PBEsol run on Ca3FeN3 [P63/m], +1% biaxial strain in the (0001) plane, other dimensions held finished: calculated band-gap energy = 0.00 eV
PBE run on B20 CoGe [P2_13, #198] finished: lowest zone-center optical phonon frequency (negative if imaginary) = 135.9 cm^-1
PBE run on GeZrO4 [P-4m2] finished: electron effective mass = 0.25 m_e
r2SCAN run on TiAl2 [Cmmm], +1.5% biaxial strain in the (001) plane, other dimensions held finished: near-Fermi-level density of states (DOS, window half-width ≈ 0.2 eV) = 0.416 states/eV per atom
Stillinger-Weber (force field) run on ordered ZnS0.5Se0.5 [P3m1, #156], P3m1 order with 12% unlike pairs finished: cell volume per atom = 21.3 A^3/atom
PBEsol run on TeSe5 [P1, #1], -2% uniaxial strain along [001] finished: lowest zone-center optical phonon frequency (negative if imaginary) = 57.44 cm^-1
rev-vdW-DF2 run on Sn5Ge3O8 [Cm], at 1.5 GPa finished: cell volume per atom = 16.0 A^3/atom
mBJ run on GeO2 [Cc], +1.5% biaxial strain in the (001) plane finished: calculated band-gap energy = 5.92 eV [measured: unstrained GeO2 (rutile, P42/mnm): band gap 4.68 eV (10 K, optical absorption)]